Formula & Space group & lab value & Method & Atomic volume [Å3/atom] \\
\hline
mercury tin selenide (Hg2SnSe4) & Pc & Hg2SnSe4 (I-4): volume 27.55 Å³/atom (diffraction) & r²SCAN+rVV10 & 28 \\